crystal, space group, system, theory, remark, result, experiment
tetragonal BaCaW2O8, "I-4, No. 82", -0.5% biaxial strain in the (001) plane, PBEsol, -, strain normal to the (001) plane 0.510 %, -
Cd4Mn2Se3Te3, Pm, -3.6% biaxial strain in the (001) plane, r2SCAN, -, net moment 0.83 μB/atom, -
boron nitride (BN), -, "2D sheet, +2.4% biaxial strain in its plane", PET-OMat-S+D3(BJ) (machine-learned potential), without LO-TO splitting, top optical phonon 1224 cm-1, -
hexagonal titanium monosilicide (TiSi), "P6_3/mmc, No. 194", -, PBEsol, -, volume 16.4 Å³/atom, -
ZB gallium arsenide, -, +4.5% uniaxial strain along [110], r2SCAN+rVV10, -, "energy relative to the unstrained cell 15.76 meV/atom; uniaxial stress, positive in tension 4.807 GPa", -
monoclinic ordered Sn0.125Si0.375Ge0.5, "Cm, No. 8", +0.8% biaxial strain in the (001) plane, GFN1-xTB (tight binding), -, "energy relative to the unstrained cell 1.291 meV/atom; mean in-plane stress, positive in tension 1.070 GPa", -
trigonal ordered MoSe1.5Te0.5, "P3m1, No. 156", +1.2% biaxial strain in the (0001) plane, SevenNet-0+D3(BJ) (machine-learned potential), -, volume 21.5 Å³/atom, -
trigonal InAlPAs, "P3m1, No. 156", "+4.5% uniaxial strain along [11-20], other dimensions held", GW (G0W0 from PBE), -, calculated band gap 0.78 eV, -
YInGa2O6, R3, -, PBE, -, hole mass (harmonic mean over directions) 2.005 m_e, -
GeSi4, Cm, -0.5% biaxial strain in the (100) plane, PBE0@PBE, -, calculated smallest direct gap 2.130 eV, -
rhombohedral TiMoCN, "R3m, No. 160", -, r2SCAN, -, volume 10.0 Å³/atom, -
Ru2GeSi, P4/mmm, -, SevenNet-l3i5 (machine-learned potential), -, energy of formation -0.42 eV/atom, -
tetragonal CrZrHfN3, "I4mm, No. 107", on the lattice of CrTiHfN3, PBE, -, net moment 0.34 μB/atom, -
hexagonal-diamond Ge, P63/mmc, -1% biaxial strain in the (0001) plane, Tersoff (force field), -, "energy relative to the unstrained cell 2.659 meV/atom; mean in-plane stress, positive in tension -1.911 GPa", -
orthorhombic Co2V4Si5, "Ibam, No. 72", -, PBE, -, lattice constant a 7.486 Å; lattice constant b 15.18 Å; lattice constant c 4.783 Å, -
trigonal GaB5N5P, "P3m1, No. 156", -, r2SCAN+rVV10, -, volume 9.3 Å³/atom, -
orthorhombic ordered Ta0.5Nb0.5N, "Pmmn, No. 59", -, PBE, -, energy of formation -0.95 eV/atom, -
hexagonal Pt6TiSi2, "P-6, No. 174", -, r2SCAN, -, density of states within about 0.2 eV of the Fermi level 0.208 states/eV per atom, -
wurtzite GaP, P63mc, -, CHGNet 0.3.0 (machine-learned potential), -, volume 20.8 Å³/atom, GaP (F-43m): volume = 20.24 Å³/atom (diffraction)
orthorhombic Al3PAs2, "Imm2, No. 44", -, PBE, doubtful, mean electron mass 0.32 m_e, -
tetragonal Rb5PI2, "P4/mmm, No. 123", at 2 GPa, PBE+D3(BJ), -, lattice constant a 5.590 Å; lattice constant c 11.63 Å; density 3.253 g/cm³; mean distance to the nearest neighbour 3.397 Å; shortest distance from P to its first shell of neighbours 3.541 Å; longest distance from P to its first shell of neighbours 3.541 Å, -
trigonal HfNb2Mo3N6, "P3m1, No. 156", -1.5% uniaxial strain along [1-100], PET-MAD-S 1.6 (machine-learned potential), -, "energy relative to the unstrained cell 2.780 meV/atom; uniaxial stress, positive in tension -5.687 GPa", -
orthorhombic HgInGaSe4, "Aem2, No. 39", at 1 GPa, HSE06@PBE, -, calculated smallest direct gap 1.136 eV, -
trigonal RuCoNiSi6, "P3m1, No. 156", -, r2SCAN, -, density of states within about 0.2 eV of the Fermi level 0.327 states/eV per atom, -